* tetragonal C3Si [P-4m2], +4.5% biaxial strain parallel to (001): PET-MAD-S 1.6+D3(BJ) (machine-learned potential) mean atomic volume 8.5 A^3/atom
* K [Im-3m], at 2 GPa: PET-MAD-S 1.6 (machine-learned potential) mean atomic volume 53.7 A^3/atom [measured: K (Im-3m) at ambient pressure: volume 75.62 Å³/atom (diffraction)]
* Pt4SiGe3 [R3]: PBE mean atomic volume 16.3 A^3/atom
* SiGe [P3m1]: PBEsol mean atomic volume 21.4 A^3/atom
* orthorhombic gallium indium antimonide GaIn3Sb4 [Amm2], +3.6% axial strain in the [010] direction: SevenNet-l3i5 (machine-learned potential) mean atomic volume 35.4 A^3/atom
* rhombohedral scandium gallium aluminum oxide Sc2GaAlO6 [R3], +3% biaxial strain parallel to (0001): MACE-MPA-0 (machine-learned potential) mean atomic volume 11.0 A^3/atom
* Hf2ZrTiO8 [P2], +2% biaxial strain in the (001) plane: PBEsol mean atomic volume 13.5 A^3/atom
* zinc-blende TeZn: LDA mean atomic volume 27.3 A^3/atom [measured: volume 28.08 Å³/atom (diffraction)]